DFT results

Compound, Space group, System, Theory, Remark, Result, experiment
monoclinic Hg2Zn4TeSSe4, #5, -, hybrid DFT (HSE06), -, calculated minimum vertical band gap 1.278 eV, -
Ag2Au2SnPbO4, C2, +1% biaxial strain in the (001) plane, DFT (PBEsol), -, E_strain 0.704 meV atom⁻¹; direction-averaged in-plane stress σ_ip (positive for tension) 0.672 GPa, -
tetragonal YScIn2N4, #111, -, DFT (r2SCAN), without LO-TO splitting, highest phonon wavenumber at q = 0 (without LO–TO splitting) 614 cm⁻¹, -
CdHg2S3, Cc, -, DFT (r2SCAN), -, lattice parameter a 7.238 Å; lattice parameter b 12.54 Å; unit-cell parameter c 7.245 Å; ρ 6.538 g cm⁻³; nearest-neighbor distance averaged over all atoms 2.551 Å; β (conventional cell) 109.5 degrees, -
hexagonal Sr2Co6AlGa3, #187, -, SevenNet-0 (machine-learned potential), -, polycrystalline shear modulus in the Voigt-Reuss-Hill approximation 52.53 GPa; polycrystalline Young's modulus (Hill) 136.1 GPa; ω_max(Γ) of the simulation cell 385.4 cm⁻¹; ΔH_mix relative to SrCo3Ga2 (P6/mmm) and SrCo3Al2 (P6/mmm) -1.323 meV atom⁻¹; Poisson's ratio (Hill) 0.295; longitudinal wave velocity of the polycrystalline aggregate 5.226 km/s, -
tetragonal carborundum (SiC), #136, -, DFT (PBEsol), -, "frequency of the lowest Γ-point optical mode (negative values denote imaginary frequencies) 140.7 cm⁻¹; average lattice thermal conductivity at 300 K 407.9 W/mK; phonon thermal conductivity perpendicular to the c-axis at 300 K 348.2 W/mK; κ_L,c(300 K) 527.2 W/mK; direction-averaged lattice contribution to the thermal conductivity at 300 K with every element isotopically pure 445.4 W/mK", "SiC (4H, P63mc): thermal conductivity = 4.9 W/(cm K) (300 K), thermal conductivity = 345 W/(m K) (single crystal, along c, 300 K, semi-insulating); SiC (6H, P63mc): thermal conductivity = 4.9 W/(cm K) (single crystal, in the basal plane, 300 K, n-type, N impurity 1e17 per cm3, longitudinal heat flow)"
KHS, P21/m, +2.4% biaxial strain in the (001) plane, BEEF-vdW, -, calculated energy band gap 3.27 eV, -
orthorhombic Ir2PdMg3, #65, -, r2SCAN+rVV10, doubtful: it includes the strain energy of another functional's geometry, formation enthalpy -0.47 eV per atom, -
monoclinic Be2Si2BiSb3, #5, -, DFT (PBEsol), doubtful: the gap is so narrow that the bands may be inverted, directional harmonic mean hole mass ⟨1/m_h*⟩⁻¹ 0.204 m₀, -
CuNbO3, C2/m, "+3% biaxial strain in the (100) plane, other dimensions held", hybrid DFT (HSE06), -, calculated minimum vertical band gap 2.436 eV; E_strain 17.26 meV atom⁻¹; direction-averaged in-plane stress σ_ip (positive for tension) 6.376 GPa, "unstrained CuNbO3 (C2/m): smallest direct gap = 2.09 eV (powder, diffuse reflectance)"
trigonal barium silicide, -, +0.75% biaxial strain in the (10-10) plane, hybrid DFT (HSE06), -, V/N 25.7 Å^3/atom, unstrained BaSi2 (P-3m1): volume = 25.20 Å³/atom (diffraction)
Sn6PbSi3, R3m, -, DFT (PBEsol), -, V/N 30.6 Å^3/atom, -
trigonal WVC2, #157, -, hybrid DFT (HSE06), -, "c33 680.1 GPa; c44 125.5 GPa; Poisson's ratio (Hill) 0.297; longitudinal wave velocity of the polycrystalline aggregate 7.001 km/s; speed of sound (shear waves, polycrystal) 3.764 km/s; Θ_D (elastic) 575.3 K", -
tetragonal ZrZnIn2, #123, -, OFR2, -, V/N 19.6 Å^3/atom, -
pyrite-type tin(IV) oxide, -, -, DFT (PBEsol), -, V/N 11.2 Å^3/atom, SnO2 (P42/mnm): volume = 11.91 Å³/atom (diffraction)
trigonal MgZn3O4, #156, +1.5% uniaxial strain along [0001], DFT (PBEsol), -, V/N 11.9 Å^3/atom, -
tetragonal HfRhPdZn, #119, -, hybrid DFT (HSE06), -, "c13 152.5 GPa; c33 247.8 GPa; c44 88.25 GPa; Poisson's ratio (Hill) 0.330; longitudinal wave velocity of the polycrystalline aggregate 4.709 km/s; speed of sound (shear waves, polycrystal) 2.371 km/s", -
tetragonal diiron carbide (Fe2C), #140, -, DFT (r2SCAN), -, frequency of the lowest Γ-point optical mode (negative values denote imaginary frequencies) 154.4 cm⁻¹, -
orthorhombic Mn2Fe2HfZrSi4, #21, -, DFT (r2SCAN), -, V/N 14.3 Å^3/atom, -
CaZn4Se5, I-4m2, -, TPSSh, -, calculated energy band gap 2.15 eV, -
rhombohedral Cd3BeS3Te, #160, -, DFT (PBEsol), -, frequency of the lowest Γ-point optical mode (negative values denote imaginary frequencies) 44.75 cm⁻¹, -
orthorhombic Co2TaSi2, #69, -, SCAN, -, calculated energy band gap 0.00 eV, -
orthorhombic Al4P3Sb, #38, -3.6% uniaxial strain along [100], DFT (r2SCAN), without LO-TO splitting, highest phonon wavenumber at q = 0 (without LO–TO splitting) 437 cm⁻¹, -
hexagonal NaLuO2, #194, -, PET-OMAD-S (machine-learned potential), -, V/N 12.9 Å^3/atom, -